## orthorhombic Ba4B11O20F (Cmc21, no. 36)
r²SCAN+rVV10 results
unit-cell parameter a: 18.760 Å
b-axis length: 10.650 Å
cell parameter along the c axis: 8.590 Å
expt.: a = 18.811, b = 10.715, c = 8.603 Å (296 K, diffraction, on the paper's own axes)

## palmierite-type Sr3(PO4)2
r2SCAN meta-GGA results
unit-cell parameter a: 5.391 Å
cell parameter along the c axis: 19.821 Å
expt.: a = 5.39, c = 19.785 Å (diffraction)

## tetragonal Zr2Ag (I4/mmm, no. 139)
vdW-DF-cx results
unit-cell parameter a: 3.218 Å
cell parameter along the c axis: 11.964 Å
expt.: a = 3.253 Å (C11b)

## rhombohedral BiI3 (R-3)
LAK results
unit-cell parameter a: 7.798 Å
cell parameter along the c axis: 21.273 Å
expt.: a = 7.525, c = 20.703 Å (trigonal layered)

## α-As2Te3 (C2/m, no. 12)
BLYP results
remark: it relaxed far from the starting structure
unit-cell parameter a: 28.891 Å
b-axis length: 4.157 Å
cell parameter along the c axis: 10.965 Å
lattice parameter β: 95.03 °
expt.: a = 14.4 Å (300 K, on the paper's own axes)

## B1 ZrN
revTPSS results
unit-cell parameter a: 4.581 Å
expt.: a = 4.57 Å (face-centred cubic, powder, X-ray diffraction)

## monoclinic SrHI3O9 (P21/c, no. 14)
vdW-DF3-opt2 results
unit-cell parameter a: 7.018 Å
b-axis length: 15.871 Å
cell parameter along the c axis: 7.298 Å
lattice parameter β: 93.44 °

## orthorhombic SiSe2 (Ibam)
revTPSS results
remark: it relaxed far from the starting structure
unit-cell parameter a: 7.274 Å
b-axis length: 12.823 Å
cell parameter along the c axis: 5.889 Å
expt.: a = 6.003 Å (quoted from Pearson's Handbook, on the paper's own axes)

## EuMnO3 (Pnma)
r²SCAN+rVV10 results
unit-cell parameter a: 5.397 Å
b-axis length: 7.657 Å
cell parameter along the c axis: 5.388 Å
expt.: a = 5.866, b = 7.448, c = 5.34 Å (diffraction, on the paper's own axes)

## CsLiSO4 (Pnma)
DFT (PBE) results
unit-cell parameter a: 8.961 Å
b-axis length: 5.526 Å
cell parameter along the c axis: 9.693 Å
expt.: a = 8.82, b = 5.456, c = 9.456 Å (diffraction, on the paper's own axes)

## C14 NbMn2
SCAN results
unit-cell parameter a: 4.998 Å
cell parameter along the c axis: 8.008 Å
expt.: a = 4.87, c = 7.97 Å (C14)

## C40 NbSi2 (P6222, no. 180)
DFT (PBEsol) results
unit-cell parameter a: 4.770 Å
cell parameter along the c axis: 6.570 Å
expt.: a = 4.79, c = 6.583 Å (hexagonal, powder, X-ray diffraction)

## rhombohedral Sb
vdW-DF3-opt2 results
unit-cell parameter a: 4.363 Å
cell parameter along the c axis: 11.325 Å
expt.: a = 4.307, c = 11.273 Å (rhombohedral, hexagonal axes)

## monoclinic ErCl3 (C2/m, no. 12)
optB86b-vdW results
unit-cell parameter a: 6.740 Å
b-axis length: 11.637 Å
cell parameter along the c axis: 6.339 Å
lattice parameter β: 110.75 °

## lawrencite (FeCl2) (R-3m)
optB88-vdW results
unit-cell parameter a: 3.507 Å
cell parameter along the c axis: 17.550 Å
expt.: a = 3.593, c = 17.58 Å (lawrencite, 298 K, X-ray diffraction)

## monoclinic Ag2In2GeSe6 (Cc, no. 9)
DFT-LDA results
unit-cell parameter a: 12.467 Å
b-axis length: 7.395 Å
cell parameter along the c axis: 12.452 Å
lattice parameter β: 110.23 °
expt.: a = 12.692, b = 7.492, c = 12.644 Å (on the paper's own axes)

## monoclinic Ca4GdO(BO3)3 (Cm, no. 8)
revPBE+D3 results
unit-cell parameter a: 8.088 Å
b-axis length: 16.050 Å
cell parameter along the c axis: 3.549 Å
lattice parameter β: 101.13 °
expt.: a = 8.105, b = 16.032, c = 3.56 Å (295 K, powder XRD, on the paper's own axes)

## C15 NbCr2 (Fd-3m, no. 227)
rVV10 results
unit-cell parameter a: 6.982 Å
expt.: a = 6.971 Å (MgCu2 type)

## cubic Y2O3 (Ia-3)
revTPSS results
unit-cell parameter a: 10.628 Å
expt.: a = 10.601 Å (bcc)

## chalcopyrite CdGeAs2
r²SCAN0 results
unit-cell parameter a: 5.947 Å
cell parameter along the c axis: 11.215 Å
expt.: a = 5.943, c = 11.217 Å (tetragonal)

## fcc Ca (Fm-3m, no. 225)
AM05 results
unit-cell parameter a: 5.485 Å
expt.: a = 5.56 Å (α, fcc, 298 K)

## cubic RbCaF3 (Pm-3m, no. 221)
revPBE results
unit-cell parameter a: 4.590 Å
expt.: a = 4.452 Å (cubic perovskite, X-ray powder diffraction)

## monoclinic Ag2MoI4O14 (C2/c, no. 15)
DFT (PBE) results
unit-cell parameter a: 12.738 Å
b-axis length: 5.900 Å
cell parameter along the c axis: 17.799 Å
lattice parameter β: 98.23 °

## cubic Co2TiGa (Fm-3m, no. 225)
optB88-vdW results
unit-cell parameter a: 5.820 Å
expt.: a = 5.848 Å (L2_1)

## FeSi-type RuGe
BLYP results
unit-cell parameter a: 5.010 Å
expt.: a = 4.846 Å (FeSi type, x-ray diffraction)

## portlandite (Ca(OH)2)
B3LYP results
unit-cell parameter a: 3.624 Å
cell parameter along the c axis: 5.108 Å
expt.: a = 3.584, c = 4.896 Å (CdI2 type)

## hexagonal Bi3(TeO6)(BO3) (P63, no. 173)
SCAN results
unit-cell parameter a: 8.781 Å
cell parameter along the c axis: 5.843 Å
expt.: a = 8.751, c = 5.898 Å (293 K, diffraction)

## epsilon-FeSi (P213, no. 198)
HSE06+D3 results
unit-cell parameter a: 4.427 Å
expt.: a = 4.495 Å

## tetragonal TlInSe2 (I4/mcm, no. 140)
optB86b-vdW results
unit-cell parameter a: 8.063 Å
cell parameter along the c axis: 6.897 Å
expt.: a = 8.075 Å

## CeN (Fm-3m)
rVV10 results
unit-cell parameter a: 5.110 Å
expt.: a = 5.01 Å (NaCl type, structure type probable)

## monoclinic K3SmAs2S8 (C2/c, no. 15)
vdW-DF-cx results
unit-cell parameter a: 10.357 Å
b-axis length: 18.610 Å
cell parameter along the c axis: 8.835 Å
lattice parameter β: 116.98 °

## ICl (P21/c)
r2SCAN meta-GGA results
unit-cell parameter a: 12.490 Å
b-axis length: 4.439 Å
cell parameter along the c axis: 11.850 Å
lattice parameter β: 114.63 °